Task: estimate the PBEsol result for a thin film exposing the (111) face of In (about 9 Å thick, with Ta for the outermost In).
Answer: WF 4.3 eV

Q: What does PBE give for a 2D sheet of FeS?
A: The WF is 4.8 eV.

Task: estimate the r²SCAN result for Ga2CO (P3m1) (remark: doubtful: it includes the strain energy of another functional's geometry).
Answer: E_f -0.6 eV per atom

Task: estimate the PET-OMat-S (machine-learned potential) result for Zr2CN (C2/m).
Answer: cell volume per atom 13 Å³/atom

Q: What does PBE give for GaInAsSb(11-20) (R3m) (8.8 Å film)?
A: The surface formation energy is 0.3 J/m².

Q: What does PBE give for a Se substitutional on Te in cinnabar HgTe (1 in 12)?
A: The substitution energy is -0.1 eV.

Q: What does PET-OMAD-S (machine-learned potential) give for InGaS3 (Cm)?
A: The softest optical mode frequency at q = 0 (negative if unstable) is 39.58 cm-1.

Task: estimate the HSEsol result for a sheet of MnFeP2Te6 (R3) (1 layer).
Answer: maximum atom-resolved spin moment 4.130 μB

Task: estimate the PBE+D3(BJ) result for a 2D sheet of Bi2InSbTe6 (Cm) (1 layer).
Answer: calculated band-gap energy 0.3 eV

Task: estimate the PBEsol result for InGaN2 (P3m1) (under +2.4% of biaxial strain in the (0001) plane (on the ordered crystal's own axes)).
Answer: unit cell dimension a 3.435 Å and unit-cell edge length c 10.84 Å

Task: estimate the LDA result for a 2D sheet of HfSnSe2Te2 (Pm) (1 layer) (remark: doubtful).
Answer: WF 5.4 eV

Q: What does r2SCAN+rVV10 give for MnRh(110) (Pm-3m) (12.7 Å film)?
A: The net magnetization is 2.2 Bohr magnetons per atom.

Task: estimate the PBEsol result for a Ga substitutional on In in L12 Pt3In (Pm-3m) (1 in 8).
Answer: substitution energy -0.2 eV

Task: estimate the MACE-MPA-0 (machine-learned potential) result for a neutral H interstitial in anatase IrO2 (I41/amd) (30-atom cell, O-rich).
Answer: E_form -0.2 eV

Q: What does PBE give for FeCu3(110) (P4/mmm) (3.6 Å film)?
A: The WF is 4.5 eV.

Q: What does HSE06@PBE give for the (010) surface of Pb6S5Se (C2/m) (12.6 Å film)?
A: The E_vac − E_CBM is 3.4 eV.

Q: What does PBE0 give for a neutral S-site vacancy (site 5 of 8) in a sheet of BiIr2NbS8 (36-atom cell) (remark: doubtful)?
A: The E_vac − E_CBM is 5.4 eV.

Task: estimate the LDA result for CaPtGa (Pnma) (remark: doubtful: it includes the strain energy of another functional's geometry).
Answer: E_f -0.9 eV per atom

Task: estimate the PBE result for Ga2AlP3(11-20) (P3m1) (3.9 Å film).
Answer: E_vac − E_CBM 3.7 eV

Q: What does HSE06 give for a Ca substitutional on Y in LaYO3 (P3m1) (16.7% Ca)?
A: The calculated largest spacing between adjacent energy levels near the Fermi level is 5.328 eV, the calculated gap between the highest occupied and lowest unoccupied levels is 0.151 eV, the M_tot per cell is 0.995 μB and the maximum atom-resolved spin moment is 0.095 μB.

Q: What does r2SCAN+D3(BJ)-ATM give for NbSe2 (P63/mmc)?
A: The average DOS within approximately ±0.2 eV of the Fermi level is 0.891 states/eV per atom.

Q: What does PBE+D3(BJ)+U give for a 2D sheet of ZnSn3O4 (I4mm) (3 layers)?
A: The hole effective mass (harmonic mean over directions) is 1.012 m_0.

Task: estimate the PBE result for wulfenite (PbMoO4).
Answer: cell volume per atom 16 Å³/atom
Experiment gives PbMoO4 (I41/a) a volume of 14.90 Å³/atom (diffraction).

Task: estimate the PBEsol result for AlGaAsN (Pmm2).
Answer: ρ 4.808 g/cm^3, mean nearest-neighbour distance 2.093 Å, mean nearest-neighbour (NN) distance of gallium for a coordination number of 2 2.082 Å and mean nearest-neighbour (NN) distance of aluminum for a coordination number of 2 1.963 Å

Q: What does LDA give for a neutral native C interstitial in CSi3 (P3m1) (36-atom cell, Si-rich) (remark: doubtful: it includes the strain energy of another functional's geometry)?
A: The E_form is 0.0 eV.

Q: What does LDA give for alpha-SnO?
A: The E_f is -1.4 eV per atom.
Measurements on it find a formation enthalpy of -285.8 kJ/mol (298 K).

Q: What does rev-vdW-DF2 give for an I substitutional on Te in hexagonal MoTe2 (1 in 16)?
A: The substitution energy is 0.6 eV.

Task: estimate the PBEsol result for a sheet of GeSb2SeTe3.
Answer: unit cell dimension a 4.129 Å and vertical height h between the lowest and highest atoms 10.62 Å

Task: estimate the LDA result for SnPb2SiGe4 (Amm2).
Answer: average DOS within approximately ±0.4 eV of the Fermi level 0.154 states/eV per atom

Q: What does PBEsol give for PbSn (Pmma)?
A: The unit cell dimension a is 4.742 Å, the unit-cell parameter b is 4.763 Å, the unit-cell edge length c is 6.710 Å, the ρ is 7.142 g/cm^3, the mean nearest-neighbour distance is 2.884 Å and the shortest interatomic distance is 2.858 Å.

Task: estimate the WC result for the (11-20) surface of PbCdSeTe (R3m) (8.7 Å film).
Answer: VBM depth below vacuum 5.1 eV

Task: estimate the PBEsol result for O3-NaRhO2(11-20) (R-3m) (6.2 Å film).
Answer: mean nearest-neighbour distance 2.077 Å, slab thickness between the outermost nuclei 5.000 Å and shortest interatomic distance 1.972 Å